Calculations on 312 MAX phase Ti3GeC2 with revTPSS yield an E_form of -1.0 eV atom⁻¹.
Experiment gives Cu2SnS3 (Cc) a volume of 20.06 Å³/atom (293 K, diffraction). Calculations on mohite (dicopper tin trisulfide) with PBEsol yield a volume per atom of 20 Å3/atom.
When Pd3Ta (I4/mmm) is measured, the volume is 15.01 Å³/atom (diffraction). With PET-OMATPES (a learned potential that was trained on r²SCAN), at its own relaxed structure and not DFT's, we obtain for TiAl3-type Pd3Ta a volume per atom of 15 Å3/atom.
Experimentally, CuBr (F-43m) has a band gap of 2.91 eV (zinc blende, 300 K). Calculations on zinc-blende copper monobromide (structure relaxed at the r²SCAN level) with mTASK yield a calculated energy gap of 2.0 eV.
As measured, La5Si3 (I4/mcm) has a = 7.95 Å. Calculations on La5Si3 (I4/mcm) with revTPSS yield a cell length a of 7.973 angstrom and a c-axis length of 13.681 angstrom.
In the lab, Al2Fe3Si3O12 (Ia-3d) shows a = 11.526 Å (almandine). Calculations on almandine (Al2Fe3Si3O12) with HSE06 yield a cell length a of 11.528 angstrom.
Calculations on SrHI3O9 (P21/c) with revPBE (remark: it relaxed far from the starting structure) yield a volume per atom of 18 Å3/atom.
In experiments on Cr3Si (Pm-3n), a = 4.56 Å (cubic). With LAK, we obtain for A15 trichromium silicide a cell length a of 4.670 angstrom.
In experiments on Sb2O3 (Fd-3m), the optical gap is 4.0 eV (roughly, for indirect transitions, at an unstated temperature, by optical measurements). With HSE06, we obtain for cubic antimony sesquioxide a calculated energy gap of 4.5 eV.
Experimentally, CsSbSe2 (P21/c) has a volume of 35.65 Å³/atom (diffraction). Calculations on CsSbSe2 (P21/c) with r²SCAN+D4 yield a volume per atom of 36 Å3/atom.
With PBE0, we obtain for calcite-type VBO3 (R-3c) a site-resolved spin magnetic moment of V of 1.60 μ_B.
With r²SCAN+U, we obtain for SmCrO3 (samarium orthochromite) (Pnma) (remark: in its own antiferromagnetic order; 4f moments left out) a net magnetization of 0.0 μ_B/atom.